First-principles data

According to WC, TlGeI3 in R3m (on the lattice of CsGeI3) has a calculated electronic band gap of 0.8 eV.

According to GW (G0W0@PBE), wurtzite AlN in P63mc (+2.4% biaxial strain in the (11-20) plane, other dimensions held) has a calculated electronic band gap of 5.3 eV. Measurements on unstrained AlN (P63mc) find a band gap of 6.28 eV.

At the HSE06@PBE level, monoclinic Na2CO3 shows a calculated electronic band gap of 5.7 eV.

According to HSE06, rhombohedral PbZnS2 in R-3m (at 6 GPa) has a calculated electronic band gap of 0.5 eV.

At the HSE03 level, tetragonal ordered In0.75Al0.25P in P-4m2 shows a calculated electronic band gap of 1.8 eV. In experiments on In0.75Al0.25P (alloy, P63mc), the band gap is 2.05 eV (nanostructure, 300 K, cathodoluminescence).

At the HSE06 level, a two-dimensional (2D) nanosheet of Sc2Ge2Se5 (+1% biaxial strain in its plane) shows a calculated electronic band gap of 1.2 eV.

According to LAK, rock-salt AlP in Fm-3m has a calculated electronic band gap of 0.0 eV. In the lab, AlP (zincblende, F-43m) shows a band gap of 2.45 eV (298 K, indirect).

According to PBEsol, orthorhombic Fe7Pt8Ni in Cmmm (at 4 GPa) has a calculated electronic band gap of 0.0 eV.

According to SCAN, rutile SnO2 has a calculated electronic band gap of 1.5 eV. Experiment gives it a band gap of 3.7 eV (n-type).

According to HSE06@PBE, tetragonal MgCdSn2P4 in I-4 (+3% biaxial strain in the (001) plane, other dimensions held) has a calculated electronic band gap of 1.2 eV.

At the r2SCAN+D3(BJ) level, NbSTe in P-6m2 shows a calculated electronic band gap of 0.0 eV.

At the HSE06@PBE level, trigonal InYO3 in P3m1 (on the lattice of LaYO3) shows a calculated electronic band gap of 2.4 eV. In experiments on unstrained InYO3 (P63cm), the band gap is 3.8 eV (powder, diffuse reflectance edge).

At the GW (G0W0@PBE) level, InSbSe3 in R3m shows a calculated electronic band gap of 0.7 eV. Experiment gives InSbSe3 (Pnma) a band gap of 0.92 eV (optical measurement).

According to r2SCAN+rVV10, ZrSe3 in P21/m has a calculated electronic band gap of 0.6 eV. When it is measured, the optical gap is 1.25 eV (ZrSe3 type).

According to optB88-vdW, orthorhombic ordered PbS0.5Se0.5 in Amm2 has a calculated electronic band gap of 0.9 eV. When PbS0.5Se0.5 (alloy, Fm-3m) is measured, the band gap is 0.33 eV (300 K).

According to HSE06@PBE, monoclinic ordered GeS0.5Se1.5 in C2 has a calculated electronic band gap of 2.6 eV.

According to HSE06@PBE, orthorhombic CsPbBr3 has a calculated electronic band gap of 3.7 eV.

At the HSE06@PBE level, tetragonal ZrSi5N8 in I-4 (on the lattice of GeSi5N8) shows a calculated electronic band gap of 4.9 eV.

At the LDA level, hexagonal MoVP2F2 in P-6m2 shows a calculated electronic band gap of 0.0 eV.

At the HSE06@PBE level, rhombohedral ordered Si0.5Ge0.5 in R-3m (+0.5% uniaxial strain along [0001]) shows a calculated electronic band gap of 1.0 eV. As measured, Si0.5Ge0.5 (alloy, amorphous) has an optical gap of 1.45 eV (film, hydrogenated a-Si,Ge:H, about 50 at.% Ge, glow discharge, Tauc plot).

At the optB88-vdW level, Sn2SSe3 in P-3m1 (P-3m1 order with 12% unlike pairs) shows a calculated electronic band gap of 0.5 eV.

At the optB88-vdW level, monoclinic LuScSi2O7 in C2 (+1.2% biaxial strain in the (100) plane) shows a calculated electronic band gap of 4.7 eV.

At the PBE0@PBE level, Na2HgI4 in I-4 shows a calculated electronic band gap of 4.0 eV.

At the PBEsol level, Ga4Se3Te3 in Pm (remark: doubtful: the gap is so narrow that the bands may be crossed or inverted) shows a calculated electronic band gap of 0.0 eV.

At the MS2 level, CdScS2Cl in P2/m shows a calculated electronic band gap of 1.7 eV.

According to HSE03, cubic Sr2ZnMoO6 has a calculated electronic band gap of 3.2 eV. Measurements on Sr2ZnMoO6 (I4/m) find a band gap of 2.7 eV (powder, diffuse reflectance).

According to HSE06, tetragonal Ti2CO2 in I-4m2 (at 9 GPa) has a calculated electronic band gap of 1.6 eV.

According to PBE, hexagonal Cs2Zn3N2Se in P6/mmm (on the lattice of Cs2Zn3N2S) has a calculated electronic band gap of 0.4 eV.

According to SCAN, tetragonal NaPb3 in P4/mmm has a calculated electronic band gap of 0.0 eV. Experimentally, NaPb3 (cubic, Pm-3m) has a band gap of 0 eV (a metal, no gap).

At the WC level, rhombohedral InGaAl2P4 in R3m shows a calculated electronic band gap of 1.1 eV.

According to HSE06@PBE, Ga5AlP6 in Pm (-3% biaxial strain in the (001) plane) has a calculated electronic band gap of 1.9 eV.

At the HSE06 level, rhombohedral BiScO3 in R3m (on the lattice of BiRuO3) shows a calculated electronic band gap of 3.9 eV.